- γ-TeO2: DFT-HSE06 high-frequency relative permittivity 4.33, n 2.08, optical anisotropy Δn 0.107, normal-incidence reflectivity from ε∞ 0.123, electronic part of the polarisability (αel) 5.97 Å³ per formula unit [expt.: TeO2 (alpha, tetragonal paratellurite, P41212): electronic permittivity 5.38 (single crystal, along c, 300 K, FT-IR reflectance); TeO2 (phase not stated): refractive index 2.26 (at 633 nm, circularly polarised light); TeO2 (tellurite, Pbca): size of the birefringence 0.35 (single crystal, at 671 nm)]
- Yb4OCl6 in P63mc, no. 186: DFT-HSE06 high-frequency relative permittivity 3.46, n 1.86, optical anisotropy Δn 0.023, normal-incidence reflectivity from ε∞ 0.090, electronic part of the polarisability (αel) 26.0 Å³ per formula unit